Compound; Space group; Case; Theory; Remark; Result; experimental value
zinc monoarsenide; Pbca, orthorhombic; Ga_Zn center, dopant: Ga, 12.5%; PBE; -; "a 5.762 angstrom; lattice parameter b 7.407 angstrom; cell parameter along the c axis 7.701 angstrom; average distance from the dopant site to its 5 nearest neighbors 2.682 angstrom; atomic volume change ΔΩ/Ω_0 1.972 %"; -
Cr₂Ti₂HfZrN₆; C2, monoclinic; -; r2SCAN; -; total magnetic moment per atom 0.37 μ_B/atom; -
GePb3C3Sn; P3m1; (11-20) surface, 7.9 Å film; r2SCAN+rVV10; -; CBM depth below vacuum 4.51 eV; -
GeSiO₄ (010) surface; Cmmm, orthorhombic; 12.2 Å thick layer; rigid-ion Morse (force field); -; surface energy σ 1.85 J m⁻²; -
Si₂SnGe; P4/mmm, tetragonal; -; r2SCAN; -; density of electronic states g(E) within roughly 0.4 eV on either side of the Fermi level 0.535 states/eV per atom; -
InGaZnO4; R3m; Al substituting for Zn, 1 in 4; PET-OMat-S (machine-learned potential); -; energy of substitution -2.83 eV; -
HfTi₃Si₄; Pm, monoclinic; neutral V_Si center (site 4 of 4), 32-site supercell; PBEsol; -; density of electronic states g(E) within roughly 0.4 eV on either side of the Fermi level 0.517 states/eV per atom; -
Mg3I5Cl; P31m; -; r2SCAN+D3(BJ); -; incompressibility 17 GPa; -
GaVC₂ (101̄0) surface; P6₃mc, hexagonal; 11.4 Å thick layer; optB88-vdW; doubtful: the gap is so narrow that the bands may be crossed or inverted; theoretical bandgap energy 0.14 eV; -
tantalum pentoxide; Cmmm, orthorhombic; -; r2SCAN; -; atomic volume 13.8 Å³ per atom; Ta2O5 (Pmmm): volume = 12.73 Å³/atom (diffraction)
rock-salt ZnO; Fm-3m; (001) surface, 10.7 Å film; vdW-DF-cx; -; surface energy σ 1.19 J m⁻²; -
CaFe₂PAs (100) surface; I4mm, tetragonal; 3.9 Å thick layer; PBE; doubtful; "mean distance to the closest neighbouring atom 2.289 angstrom; distance between the top and bottom atomic planes of the slab 3.630 angstrom; separation of the closest pair of atoms 2.156 angstrom"; -
MnZn (110) surface; Pm3̄m, cubic; 8.3 Å thick layer; PBEsol; -; total magnetic moment per atom 1.55 μ_B/atom; -
CsPbBr₂Cl; P4/mmm, tetragonal; -; r2SCAN; -; atomic volume 40.1 Å³ per atom; -
2H-WSSe; -; isolated sheet, 1L; r2SCAN+rVV10; -; average electron effective mass 0.33 m_e; -
rock-salt titanium carbide (110) surface; Fm3̄m, cubic; 12.3 Å thick layer; PBEsol; doubtful: it includes the strain energy of another functional's geometry; surface energy σ 3.94 J m⁻²; TiC (Fm-3m): mean surface energy = 1.19 J/m² (face)